| formula | space group | case | theory | remark | result | experiment |
|---|---|---|---|---|---|---|
| Ta2VMnCo2 | #12 | - | r2SCAN+rVV10 | doubtful | density of states within about 0.2 eV of the Fermi level 0.875 states/eV per atom; spin polarisation near the Fermi level -4.81 %; largest spin moment on one atom 2.261 μB | - |
| BaYPd2Al4 | #38 | - | BEEF-vdW | - | volume 22.0 Å³ per atom | - |
| Sn2Si3C3 | #6 | - | DFT-r2SCAN | - | energy of formation 0.37 eV per atom | - |
| HgZn3Se3Te | #156 | - | Stillinger-Weber (force field) | - | volume 25.2 Å³ per atom | - |
| AuZn | Pmma | on the lattice of AuAg | HSE12 | - | calculated band gap 0.00 eV | unstrained AuZn (CsCl type, Pm-3m): band gap 0 eV (a metal, no gap) |
| SrAuP | #187 | - | DFT-PBEsol | - | density of states within about 0.2 eV of the Fermi level 0.291 states/eV per atom; mean Fermi velocity 4.065 10⁵ m/s; shear modulus (Hill average) 39.10 GPa; Young's modulus (Hill average) 99.72 GPa; elastic constant C11 158.3 GPa; elastic constant C12 71.67 GPa | - |
| Zr4Ag3In | P4/mmm | - | DFT-HSE06 | - | energy of formation -0.07 eV per atom | - |
| MnCr2S4 | P-1 | on the lattice of MnCr2Se4 | vdW-DF2 | - | largest spin moment on one atom 4.077 μB | unstrained MnCr2S4 (Fd-3m): ordered moment 4.7 μB (for Mn, at 4.2 K, by neutron diffraction) |
| Hf3PbO8 | #121 | - | DFT-PBEsol | - | volume 11.4 Å³ per atom | - |
| Hg4SSe2Te | #123 | - | revTPSS | - | calculated band gap 0.00 eV | - |
| Zr4AuCu | Cmmm | - | DFT-r2SCAN | - | volume 20.3 Å³ per atom | - |
| SrPbSe2 | #123 | - | DFT-PBEsol | - | mean electron mass 0.13 electron masses | - |
| kotulskite (PdTe) | P63/mmc | +2.4% biaxial strain in the (10-10) plane, other dimensions held | DFT-HSE06 | - | density of states within about 0.2 eV of the Fermi level 0.403 states/eV per atom; mean Fermi velocity 6.634 10⁵ m/s; energy relative to the unstrained cell 15.73 meV/atom; mean in-plane stress, positive in tension 4.602 GPa | - |
| CsRbV2N4 | #216 | - | PET-OMAD-S (machine-learned potential) | - | volume 17.6 Å³ per atom | - |
| zinc-blende MgTe | - | biaxial ε_∥ = +0.8%, (001) plane | DFT-PBEsol | - | volume 33.5 Å³ per atom | unstrained MgTe (P63mc): volume 33.00 Å³/atom (diffraction) |
| Sb2O3 | #2 | - | r2SCAN+D3(BJ) | - | calculated smallest direct gap 3.507 eV | Sb2O3 (orthorhombic, Pccn): optical gap 3.3 eV |
| MgZrZnSn | Pmmm | - | DFT-HSE06 | doubtful: it includes the strain energy of another functional's geometry | energy of formation -0.35 eV per atom | - |
| K2InGaH4 | #38 | - | DFT-r2SCAN | - | volume 19.8 Å³ per atom | - |
| CdI2-type HfSe2 | - | - | r2SCAN+D3(BJ) | - | volume 25.2 Å³ per atom | - |
| Ba4As2BrI | #166 | - | DFT-r2SCAN | - | calculated smallest direct gap 1.486 eV | - |
| In8As5Sb3 | #160 | - | DFT-r2SCAN | - | volume 31.0 Å³ per atom | - |
| Mg4RhNi | #97 | - | DFT-r2SCAN | - | Drude plasma energy (mean over directions) 5.690 eV; Drude plasma energy (in the basal plane) 6.201 eV; Drude plasma energy (along c) 4.497 eV; resistivity times mean free path, ρλ (mean over directions) 12.06 10⁻¹⁶ Ω m²; resistivity times mean free path, ρλ (in the basal plane) 10.28 10⁻¹⁶ Ω m²; resistivity times mean free path, ρλ (along c) 18.50 10⁻¹⁶ Ω m² | - |
| MnTeF | P3m1 | - | DFT-HSE06 | not the ground state | calculated band gap 0.00 eV | - |
| LiBiS2 | #166 | - | DFT-r2SCAN | - | volume 28.0 Å³ per atom | - |